How well do first-principles methods describe Rb2Cu(SO4)2·6H2O (P21/c)?

Volume
- calculated, r²SCAN+U: 10.97 Å³/atom
- calculated, r2SCAN: 10.98 Å³/atom
- calculated, r²SCAN+U+rVV10: 10.63 Å³/atom
- lab: 11.08 Å³/atom (298 K, diffraction)

Density
- calculated, r²SCAN+U+rVV10: 2.69 g/cm³
- calculated, r²SCAN+U: 2.61 g/cm³
- calculated, r2SCAN: 2.61 g/cm³
- lab: 2.57 g/cm³